Li2LuNaP2 [P-3m1, no. 164]
functional: DFT-HSE06
volume per atom: 17.2 Å^3/atom

BaCdPt [P4/nmm]
functional: DFT-r2SCAN
volume per atom: 27.4 Å^3/atom

Al4Ce2GaSi [Amm2, no. 38]
functional: SevenNet-l3i5 (machine-learned potential)
remark: doubtful: it relaxed to a cell whose proportions differ from the given one's by over 8%
volume per atom: 19.9 Å^3/atom

palmierite-type strontium orthovanadate, +1% (10-10) biaxial strain
functional: DFT-HSE06
volume per atom: 14.3 Å^3/atom
experiment: unstrained Sr3V2O8 (R-3m): volume = 14.10 Å³/atom (diffraction)

Ir4In3Sn3 [P2/m]
functional: DFT-PBEsol
volume per atom: 19.3 Å^3/atom

BiGaNi2O6 [R3, no. 146], -2.4% (11-20) biaxial strain
functional: DFT-HSE06
volume per atom: 10.3 Å^3/atom

CdPb2SnTe4 [Fmmm, no. 69]
functional: PET-OMat-S (machine-learned potential)
volume per atom: 33.3 Å^3/atom

Cu4GaInZr10 [Cmmm, no. 65], at a pressure of 5 GPa
functional: DFT-r2SCAN
volume per atom: 18.5 Å^3/atom

BLiSe2 [I-42d, no. 122], under uniaxial strain of -1% in the [001] direction
functional: rSCAN
volume per atom: 17.7 Å^3/atom

AgGe2Zr [P4/nmm, no. 129]
functional: DFT-PBEsol
volume per atom: 17.5 Å^3/atom

Li3VSSe3 [R3m]
functional: r2SCAN0
volume per atom: 28.3 Å^3/atom

AgHfZr [I4mm, no. 107]
functional: DFT-r2SCAN
volume per atom: 20.8 Å^3/atom